## wurtzite InP (P63mc)
MACE-MPA-0 (machine-learned potential) results
cell volume per atom: 27 Å³ per atom
experiment: InP (F-43m): volume = 25.03 Å³/atom (diffraction)

## Mg2ZrSiO6 (R3)
LDA results
remark: doubtful
hole effective mass (harmonic mean over directions): 2.501 m₀

## Sn2C3Si3 (Cm), +1.5% uniaxial strain along [001]
r2SCAN results
lattice parameter a: 11.38 Å
lattice parameter b: 3.455 Å
length of lattice vector c: 6.333 Å
crystal density: 4.807 g/cm³
mean nearest-neighbour (NN) spacing: 1.916 Å
shortest bond length from C to its first coordination sphere: 1.538 Å

## B1 AlN, -1% biaxial strain in the (111) plane
r2SCAN results
cell volume per atom: 8 Å³ per atom
experiment: unstrained AlN (P63mc): volume = 10.43 Å³/atom (diffraction)

## In8P5As2Sb (R3m)
PBE+D3(BJ) results
remark: doubtful: it includes the strain energy of another functional's geometry
heat of formation: -0.1 eV/atom

## HfZrTiN3 (Imm2), +0.75% biaxial strain in the (001) plane
PBEsol results
maximum first-shell bond length around zirconium: 2.280 Å
strain along the (001) plane normal: -0.521 %

## Sn2S3Se (Pm)
PBE+D3(BJ) results
cell volume per atom: 23 Å³ per atom

## ZrMoS4 (Cm)
optB88-vdW results
electronic DOS in a window of about ±0.2 eV centered on the Fermi energy: 0.624 states/eV per atom

## Sn2SbAuS5 (P3m1)
PBE results
cell volume per atom: 25 Å³ per atom

## Hf3N4 (Fd-3m)
PBE results
lowest zone-center optical phonon frequency (negative if imaginary): 63.19 cm^-1

## YInAl2O6 (R32)
PBE0 results
calculated band gap: 4.5 eV

## zinc-blende AlP, +3% uniaxial strain along [001], other dimensions held
PBEsol results
strain energy per atom: 7.227 meV per atom
uniaxial normal stress (compression negative): 3.771 GPa

## Cu2Bi (P63/mmc), at 6 GPa
PBEsol results
electronic DOS in a window of about ±0.2 eV centered on the Fermi energy: 0.368 states/eV per atom

## Fe4RhCo3 (P4/mmm)
optB86b-vdW results
magnetic moment per atom: 2.2 Bohr magnetons per atom

## Nb2O5 (Pmmn)
PBEsol results
crystal density: 4.547 g/cm³
mean nearest-neighbour (NN) spacing: 1.862 Å
lattice parameter a: 3.817 Å
lattice parameter b: 12.90 Å
length of lattice vector c: 3.944 Å
shortest Nb nearest-neighbor distance: 1.791 Å
experiment: Nb2O5 (phase not stated): density = 4.47 g/cm³ (given as specific gravity)

## WC-type MoP
PBEsol results
remark: without LO-TO splitting
highest phonon wavenumber at q = 0 (without LO–TO splitting): 412 cm^-1
experiment: highest zone-centre phonon = 409 cm⁻¹ (single crystal, Raman at room temperature)